[r²SCAN] Na2ZrO3 (No. 12): net moment = 0.00 μB/atom
[r²SCAN] Ho8Cr7MoO32 (I222): shear modulus = 52 GPa, Young's modulus = 139 GPa
[RPBE] TmRuP(101) surface (No. 62): adsorption energy of N by RPBE = -0.62 eV
[HSE] CaIr2P2 (No. 154): theoretical band gap = 0.72 eV
[r²SCAN0] Sr7MgZr8(BO3)16 (No. 148), no spin: volume = 11.8 Å³/atom
[r²SCAN] YInSe3 (No. 160): electronic permittivity by r2SCAN = 6.93
[r²SCAN] Pb24Ti7SnO40 (P1), (1-10) surface (remark: perhaps lowered by a distortion): surface energy = 0.54 J/m2
[r²SCAN] Mg2IrSn (No. 216): density = 8.62 g/cm³, energy above competing phases = 196 meV/atom, cohesive energy = 3.71 eV/atom, states at Fermi level = 0.32 per eV per atom
[r²SCAN+rVV10] Co2Ir (Cmcm), (130) surface, no spin: work function = 5.28 eV
[NEVPT2] Na3PtIn3O8 (No. 12), ion: Cr3+, site: Pt: energy of Cr³⁺'s ⁴T2 band = 1.862 eV, energy of Cr³⁺'s ⁴T1(F) band = 2.85 eV
[r²SCAN+rVV10] Nb3Te4 (No. 176): energy of formation = -0.56 eV/atom
[r²SCAN] NiPt4 (No. 87): density = 19.16 g/cm³, energy above competing phases = 33 meV/atom, cohesive energy = 5.53 eV/atom, states at Fermi level = 1.19 per eV per atom
[r²SCAN] beta-MoSi2(10-11) surface (No. 180): surface energy = 2.15 J/m2
[r²SCAN+rVV10] Lu5In4 (P63/mcm): bulk modulus = 67 GPa
[r²SCAN+rVV10] PrPtBi (F-43m) (remark: 4f moments left out): net moment = 0.00 μB/atom
[r²SCANh] ordered Ba0.125Sr0.875Nb2O4 (No. 8): theoretical band gap = 1.81 eV
[r²SCAN+U+rVV10] Na2Ni3O5 (No. 12): volume = 9.6 Å³/atom
[r²SCAN, against HSE06's band edges] ordered Mg0.125Zn0.875O (No. 156), Tl substituting for Mg (Tl_{Mg}): defect's donor level, below the conduction-band bottom = 0.78 eV, defect's deepest level, from the nearer band edge = 0.78 eV
[r²SCAN] Zr3PdGa3 (No. 63): bulk modulus = 131 GPa
[r²SCAN+rVV10] YSe2 (No. 71): net moment = 0.00 μB/atom
[r²SCAN] FePtSb4(001) surface (No. 10): surface energy = 0.96 J/m2
[r²SCAN] PrNiZn (No. 189): bulk modulus = 81 GPa
[r²SCAN] L12 YAl3 (No. 221): energy of formation = -0.44 eV/atom; vs measured: YAl3 (P63/mmc): formation enthalpy = -185.6 kJ/mol (Calvet calorimetry)
[r²SCAN] MgTe (F-43m): shear modulus = 14 GPa, Young's modulus = 36 GPa